Calculated properties

When MnFeCo3Ni3 (P-4m2) (+1% biaxial strain in the (001) plane) is calculated with PBE, the strain normal to the (001) plane is -1.265 %.
We ran PBEsol on B2 MgLa (Pm3̄m) and found that its volume is 30 Å³/atom. In experiments on it, the volume is 31.05 Å³/atom (diffraction).